Computed values

Within evGW@r2SCAN, NaLi2AsO4 in Pmn21, No. 31 is found to have a theoretical largest eigenvalue gap in the neighborhood of the Fermi level of 8.325 eV and a theoretical energy gap between occupied and unoccupied states of 8.325 eV.
Within r2SCAN+D3(BJ), Ga7AlTe2Se6 in P3m1, No. 156 is found to have a theoretical largest eigenvalue gap in the neighborhood of the Fermi level of 1.119 eV and a theoretical energy gap between occupied and unoccupied states of 1.119 eV.
Within HSE06 hybrid DFT, a neutral Hg vacancy (V_Hg) in Cd2HgZnTe4 in Pm, No. 6 (calculated in a cell of 32 atoms) (remark: doubtful: the moment doesn't fit the electron count, so bands are partly filled on this k-mesh) is found to have a theoretical largest eigenvalue gap in the neighborhood of the Fermi level of 1.114 eV, a theoretical energy gap between occupied and unoccupied states of 0.000 eV, a net spin magnetization integrated over the cell of 1.25 μ_B and a largest local magnetic moment (spin contribution) of 0.198 μ_B.
Within DD-r2SCANH, a neutral O vacancy (V_O) (site 4 of 4) in MgCrP2O7 in C2, No. 5 (calculated in a cell of 33 atoms) is found to have a theoretical largest eigenvalue gap in the neighborhood of the Fermi level of 5.749 eV, a theoretical energy gap between occupied and unoccupied states of 5.749 eV, a net spin magnetization integrated over the cell of 12 μ_B and a largest local magnetic moment (spin contribution) of 3.420 μ_B.
Te replacing Cl (Te_Cl) in a sheet of HfS2Cl2 (1/12 substitution) was studied in DFT-LDA (remark: doubtful), where its theoretical largest eigenvalue gap in the neighborhood of the Fermi level equals 1.121 eV.
Within HSE06+D3(BJ), Sn replacing Zr (Sn_Zr) (site 1 of 3) in Zr3SSe5 in P3m1, No. 156 (1/12 substitution) is found to have a theoretical largest eigenvalue gap in the neighborhood of the Fermi level of 0.225 eV and a theoretical energy gap between occupied and unoccupied states of 0.225 eV.
Cl replacing O (Cl_O) (next to 1 W) in Ba2WMoO8 in I-4, No. 82 (1/16 substitution) was studied in HSE06 hybrid DFT, where its theoretical largest eigenvalue gap in the neighborhood of the Fermi level equals 3.419 eV, its theoretical energy gap between occupied and unoccupied states equals 1.528 eV and its net spin magnetization integrated over the cell equals 1 μ_B.
Within r2SCAN+D3(BJ), Se replacing S (Se_S) (site 4 of 4) in ZrSn3S8 in P-3m1, No. 164 (1/24 substitution) is found to have a theoretical largest eigenvalue gap in the neighborhood of the Fermi level of 1.353 eV and a theoretical energy gap between occupied and unoccupied states of 1.353 eV.
Within HSE06 hybrid DFT, Ga replacing Zn (Ga_Zn) (4-fold site) in Zn4As2Se in Cmcm, No. 63 (1/16 substitution) is found to have a theoretical largest eigenvalue gap in the neighborhood of the Fermi level of 0.933 eV and a theoretical energy gap between occupied and unoccupied states of 0.000 eV.
Within HSE06 hybrid DFT, MgAg2GeS4 in I-4 is found to have a theoretical largest eigenvalue gap in the neighborhood of the Fermi level of 2.453 eV and a theoretical energy gap between occupied and unoccupied states of 2.453 eV.
Within HSEsol, As replacing Sb (As_Sb) (next to 1 Ga and 3 In) in In3Ga2AlSb6 in Pm, No. 6 (1/12 substitution) is found to have a theoretical largest eigenvalue gap in the neighborhood of the Fermi level of 0.569 eV and a theoretical energy gap between occupied and unoccupied states of 0.569 eV.
Fe replacing Pt (Fe_Pt) (site 2 of 2) in SnPt4S10 in P-1, No. 2 (1/8 substitution) was studied in HSE06 hybrid DFT, where its theoretical largest eigenvalue gap in the neighborhood of the Fermi level equals 0.944 eV, its theoretical energy gap between occupied and unoccupied states equals 0.944 eV, its net spin magnetization integrated over the cell equals 2 μ_B and its largest local magnetic moment (spin contribution) equals 2.556 μ_B.
Within r2SCAN+D3(BJ)-ATM, Zr replacing La (Zr_La) in Na2LaBiTe4 in P2/m, No. 10 (1/4 substitution) is found to have a theoretical largest eigenvalue gap in the neighborhood of the Fermi level of 1.379 eV and a theoretical energy gap between occupied and unoccupied states of 0.149 eV.
Within RS-DDH, K2CdTiO4 in I-4, No. 82 is found to have a theoretical largest eigenvalue gap in the neighborhood of the Fermi level of 5.627 eV and a theoretical energy gap between occupied and unoccupied states of 5.627 eV.
Within r2SCAN meta-GGA, S substituting for N (site 4 of 8) in Y3Sc5N8 in Cm (1 in 16) is found to have a theoretical largest eigenvalue gap in the neighborhood of the Fermi level of 0.402 eV and a theoretical energy gap between occupied and unoccupied states of 0.000 eV.
Within DFT-LDA, a neutral Se vacancy (V_Se) (site 4 of 4) in Mg2Pb5Se7 in P-1, No. 2 (calculated in a cell of 28 atoms) is found to have a theoretical largest eigenvalue gap in the neighborhood of the Fermi level of 0.298 eV and a theoretical energy gap between occupied and unoccupied states of 0.298 eV.
half-Heusler LiMgN was studied in HSE06 hybrid DFT, where its theoretical largest eigenvalue gap in the neighborhood of the Fermi level equals 3.545 eV and its theoretical energy gap between occupied and unoccupied states equals 3.545 eV. When LiMgN (alloy, Fm-3m) is measured, the band gap is 3.2 eV (photoacoustic spectroscopy).
Neutral antisite Na on the Sr sublattice (Na_Sr) in Na2SrPbCl6 in R3, No. 146 (calculated in a cell of 40 atoms) was studied in HSE06 hybrid DFT, where its theoretical largest eigenvalue gap in the neighborhood of the Fermi level equals 4.993 eV, its theoretical energy gap between occupied and unoccupied states equals 0.000 eV, its net spin magnetization integrated over the cell equals 1 μ_B and its largest local magnetic moment (spin contribution) equals 0.079 μ_B.
Cl replacing Se (Cl_Se) in RbAg3Se2 in P-3m1, No. 164 (1/12 substitution) was studied in HSE06 hybrid DFT, where its theoretical largest eigenvalue gap in the neighborhood of the Fermi level equals 1.075 eV, its theoretical energy gap between occupied and unoccupied states equals 0.851 eV, its net spin magnetization integrated over the cell equals 1 μ_B and its largest local magnetic moment (spin contribution) equals 0.156 μ_B.
Within HISS, Bi replacing Mg (Bi_Mg) (4-fold site) in Mg2SiO4 in Cmc21, No. 36 (1/20 substitution) is found to have a theoretical largest eigenvalue gap in the neighborhood of the Fermi level of 3.099 eV, a theoretical energy gap between occupied and unoccupied states of 2.445 eV, a net spin magnetization integrated over the cell of 1 μ_B and a largest local magnetic moment (spin contribution) of 0.104 μ_B. Experiment gives undoped Mg2SiO4 (forsterite, Pnma) a band gap of 8.8 eV (298 K, approximate value).
Within PBE0-1/3, Ta substituting for W in triclinic CuWO4 in P-1 (1 in 4) (remark: not the ground state; doubtful) is found to have a theoretical largest eigenvalue gap in the neighborhood of the Fermi level of 2.809 eV. In experiments on undoped CuWO4 (P-1), the band gap is 2.3 eV.
Within HISS, In5Ga3As8 in P3m1 is found to have a theoretical largest eigenvalue gap in the neighborhood of the Fermi level of 0.744 eV and a theoretical energy gap between occupied and unoccupied states of 0.744 eV.
Within r2SCAN meta-GGA, As replacing Sn (As_Sn) in ordered Sn0.125Si0.875 in I-42m, No. 121 (1/4 substitution) is found to have a theoretical largest eigenvalue gap in the neighborhood of the Fermi level of 0.339 eV and a theoretical energy gap between occupied and unoccupied states of 0.000 eV.
Within HSE06 hybrid DFT, Sn substituting for V in Cs2AgVS4 in Fddd (16.7% Sn) (remark: doubtful: the k-mesh, or the interpolation on it, may be too coarse) is found to have a theoretical largest eigenvalue gap in the neighborhood of the Fermi level of 2.202 eV.
SrS3 in Aea2, No. 41 was studied in r2SCANh, where its theoretical largest eigenvalue gap in the neighborhood of the Fermi level equals 2.032 eV and its theoretical energy gap between occupied and unoccupied states equals 2.032 eV.
Te replacing S (Te_S) in CuCNS in P63mc, No. 186 (1/8 substitution) was studied in BLYP, where its theoretical largest eigenvalue gap in the neighborhood of the Fermi level equals 1.903 eV and its theoretical energy gap between occupied and unoccupied states equals 1.903 eV. Experiment gives undoped CuCNS (P63mc) a band gap of 3.6 eV.
Within B3PW91, Bi replacing As (Bi_As) in Sb2AsS2 in C2/m, No. 12 (1/6 substitution) is found to have a theoretical largest eigenvalue gap in the neighborhood of the Fermi level of 1.010 eV and a theoretical energy gap between occupied and unoccupied states of 1.010 eV.
Within CAM-B3LYP, ScAl5N6 in P31m is found to have a theoretical largest eigenvalue gap in the neighborhood of the Fermi level of 8.444 eV and a theoretical energy gap between occupied and unoccupied states of 8.444 eV.
Within HSE06 hybrid DFT, LaGaSe2 in Pmc21, No. 26 is found to have a theoretical largest eigenvalue gap in the neighborhood of the Fermi level of 1.002 eV and a theoretical energy gap between occupied and unoccupied states of 1.002 eV.
Within r2SCAN+D3(BJ)-ATM, Sc6AlN7 in C2/m, No. 12 is found to have a theoretical largest eigenvalue gap in the neighborhood of the Fermi level of 0.546 eV and a theoretical energy gap between occupied and unoccupied states of 0.546 eV.
A neutral Cl interstitial in RbCdInCl6 in P312 (27-atom cell) was studied in r2SCAN+D4 (remark: doubtful), where its theoretical largest eigenvalue gap in the neighborhood of the Fermi level equals 2.029 eV.
Within DD-RSH-CAM, Ba2AuO2Br in R-3m, No. 166 is found to have a theoretical largest eigenvalue gap in the neighborhood of the Fermi level of 5.037 eV and a theoretical energy gap between occupied and unoccupied states of 5.037 eV.